First-principles data

| formula | space group | case | experimental value | functional | remark | largest spin moment on one atom [μB] |
|---|---|---|---|---|---|---|
| CrPS₄ | C2/m | - | ordered moment = 2.8 μB (for Cr, 3 K, neutron powder diffraction) | r2SCAN | - | 2.992 |
| Ba₃SSe₂ | P3̄m1 | N_S defect, 1 in 4 | - | r2SCAN | doubtful | 0.587 |
| BrHOSr | P6₃mc | N_O defect, 1 in 8 | - | r²SCAN+D3(BJ) | doubtful: differences from other cells or methods may come from unequal k-meshes, smearings or other settings | 0.296 |
| ordered Sn₀.₅Ge₀.₅Si₂N₄ | I4̄ | neutral V_Sn defect, 56-atom cell | - | r2SCAN | doubtful: two programs disagree under PBEsol | 0.564 |
| AgCoF₄ | P2/m | - | - | vdW-DF-cx | - | 2.933 |
| Heusler AlCo₂Zr(1 1 0) slab | - | 6.4 Å film | - | LDA | - | 0.000 |
| Cl₆Cs₂MnTl(1 1 0) slab | Fm3̄m | 7.5 Å film | - | LDA | - | 3.695 |
| DySe | Fm-3m | - | - | HISS | - | 4.053 |
| Cs₂Sb | Pnma | neutral V_Sb defect (11-fold site), 48-atom cell | - | HSE06 | doubtful: the result may have an error that comes from the set-up or the analysis | 0.097 |
| Co₄MoNb(101̄0) slab | P3̄m1 | 8.1 Å film | - | HSEsol | doubtful | 2.043 |
| Cr₂O₆SnZn | R3 | - | - | TASK | - | 3.080 |
| Fe₃GaSn₂ | P6/mmm | - | - | r²SCAN+rVV10 | - | 2.523 |
| CoF₈Zn₃ | C2/m | - | - | PBEsol | - | 2.549 |
| LiO₆Si₂Ti(0 0 1) slab | C2/c | 7.4 Å film | - | r2SCAN | - | 0.501 |
| O₆PbRuTe | P312 | - | - | BEEF-vdW | - | 1.423 |
| fergusonite LaNbO4 | C2/c | Re substituting for Nb, 1 in 4 | - | r²SCAN+D3(BJ) | doubtful: the result may have an error that comes from the set-up or the analysis | 0.964 |